First-principles data

PBE+D3 predicts that kagome metal CsTi3Bi5 has a unit-cell parameter a of 5.755 Å and a length of lattice vector c of 9.195 Å. PBE0 predicts that LuNi2B2C (lutetium nickel borocarbide) (#139) has a unit-cell parameter a of 3.471 Å and a length of lattice vector c of 10.333 Å. In the lab, it shows a = 3.464, c = 10.631 Å (diffraction). r2SCAN gives Pt2B (#194) a unit-cell parameter a of 2.930 Å and a length of lattice vector c of 10.350 Å. optB86b-vdW predicts that CaC2-type LuC2 (I4/mmm) has a unit-cell parameter a of 3.541 Å and a length of lattice vector c of 6.029 Å. Experiment gives it a = 3.563, c = 5.964 Å (diffraction).